| crystal | space group | case | functional | remark | result | experimental value |
|---|---|---|---|---|---|---|
| Hf2SnGeO8 | Pmmm | neutral V_{Ge} center, 48-atom cell | MGGAC | - | calculated HOMO-LUMO energy gap ΔEHL 1.186 eV | - |
| Ag2In2Te3Se | Pc | - | HSE06 | - | V/N 32.7 Å^3/atom | - |
| (311) BaBi3 surface | Pm-3m | 6.1 Å film | r2SCAN | - | vacuum work function 3.38 eV | - |
| AgSbS | Pnma | - | PBEsol | - | V/N 26.1 Å^3/atom | - |
| Sr2Zn3Al4Si | P-4m2 | neutral Si_{i} center, 30-atom cell, from the pure elements | PET-MAD-S 1.6 (machine-learned potential) | - | formation energy E_f 2.78 eV | - |
| (110) Zr2CoGe surface | P2_1/m | 9.0 Å film | r2SCAN | - | N(E) within ~0.2 eV of EF 0.836 states/eV per atom | - |
| EuCl2 (europium(II) chloride) | Pnma | - | PBEsol+SOC | doubtful | largest single-site spin moment (m_max) 6.648 μB; magnitude of the largest atomic orbital magnetic moment 0.039 μB | - |
| Pt3In2 | P6_3/mmc | - | r2SCAN | - | length of lattice vector a 5.612 angstrom; c 13.83 angstrom | a = 5.576, c = 13.692 Å (hexagonal Pt3Tl2 type, 300 K, x-ray powder diffraction) |
| ScBi3O6 | P2_1/c | neutral V_{Sc} center, 40-atom cell | r2SCAN | - | net magnetic moment of the simulation cell (spin only) 1 μB; largest single-site spin moment (m_max) 0.196 μB | - |
| ScAgV2O7 | C2 | neutral Va_{O} center (site 1 of 4), 33-atom cell | HSE06 | - | calculated largest eigenvalue gap in the neighborhood of the Fermi level 3.041 eV; calculated HOMO-LUMO energy gap ΔEHL 3.041 eV | - |
| Al5PSb4 | Imm2 | - | SCAN | - | CBM effective mass 0.40 m_e | - |
| La4SeS3O4 | Cm | - | vdW-DF2 | doubtful: it includes the strain energy of another functional's geometry | E_f -2.88 eV per atom | - |
| FeSN | Pmn2_1 | - | PBEsol | - | total magnetic moment per atom 0.26 μ_B/atom | - |
| (10-10) CdZn2S3 surface | P31m | 5.8 Å film | HSE06 | - | calculated Eg 3.34 eV | - |
| tetradymite-type Bi2Se2Te | - | Re_{Bi} center, 1 in 14 | r2SCAN | - | net magnetic moment of the simulation cell (spin only) 2 μB; largest single-site spin moment (m_max) 1.367 μB | - |
| (110) MnIrCoAl surface | F-43m | 4.1 Å film | HSE06 | doubtful | vacuum work function 4.46 eV | - |
| GaAl6P3As4 | Imm2 | - | r2SCAN | - | calculated largest eigenvalue gap in the neighborhood of the Fermi level 1.796 eV; calculated HOMO-LUMO energy gap ΔEHL 1.796 eV | - |
| KAg3Te2 | C2/m | - | PBEsol | doubtful: the gap is so narrow that the bands may be crossed or inverted | calculated Eg 0.07 eV | - |
| (100) Ta4AlGe surface | I422 | 9.4 Å film | r2SCAN | - | vacuum work function 3.74 eV | - |
| (110) TiNb surface | P4/mmm | 14.5 Å film | r2SCAN+SOC | - | N(E) within ~0.2 eV of EF 1.501 states/eV per atom | - |
| Ga5AlN6 | Pmm2 | neutral O interstitial, 48-atom cell | HSE06 | - | calculated largest eigenvalue gap in the neighborhood of the Fermi level 3.271 eV; calculated HOMO-LUMO energy gap ΔEHL 3.271 eV | - |
| Y2TiNbSi2 | P-4m2 | neutral V_{Si} center, 24-atom cell, from the pure elements | PET-OMat-S (machine-learned potential) | - | formation energy E_f 3.34 eV | - |
| CuBiO2 | Immm | H substituting for O, 1 in 16 | r2SCAN+rVV10 | - | substitution energy 3.51 eV | - |
| CuTi2O5 | C2/c | neutral V_{O} center (3-fold site), 32-atom cell | HSE06 | - | net magnetic moment of the simulation cell (spin only) 0.000 μB; largest single-site spin moment (m_max) 0.757 μB | - |
| CoPt2Ni | R-3m | - | vdW-DF-cx | - | total magnetic moment per atom 0.79 μ_B/atom | - |
| Ta2Nb5 | R-3m | (0001) surface, 13.3 Å film | vdW-DF3-opt2 | - | N(E) within ~0.2 eV of EF 1.229 states/eV per atom | - |
| AgGa2AsSe2 | I-4m2 | Sn_{Ga} center, 1 in 10 | HSE12s | doubtful: a hybrid seldom loses a moment, so this one has probably kept a false state from its start | calculated largest eigenvalue gap in the neighborhood of the Fermi level 0.676 eV; calculated HOMO-LUMO energy gap ΔEHL 0.000 eV; net magnetic moment of the simulation cell (spin only) 0.000 μB; largest single-site spin moment (m_max) 0.000 μB | - |
| KSrBrI2 | Cmcm | neutral Sr_{I} center, 30-atom cell | HISS | - | calculated largest eigenvalue gap in the neighborhood of the Fermi level 3.177 eV; net magnetic moment of the simulation cell (spin only) 1 μB; largest single-site spin moment (m_max) 0.168 μB | - |
| Pt2Ni8Ga | C2/m | (100) surface, 12.3 Å film | mTASK | - | total magnetic moment per atom 0.60 μ_B/atom | - |
| Fe3PtNi4 | Cmmm | - | HSE06 | - | E_f -0.28 eV per atom | - |
| La2RhSi3 | P6/mmm | Al_{Si} center, 1 in 12 | r2SCAN | - | N(E) within ~0.4 eV of EF 0.465 states/eV per atom | - |
| FeSi-type ruthenium monosilicide | P2_13 | Fe_{Si} center, 1 in 16 | r2SCAN | - | length of lattice vector a 4.706 angstrom; ⟨d⟩ from the doped site to its 13 NNs 2.701 angstrom; ΔV/V (per-atom volumes) 0.023 % | - |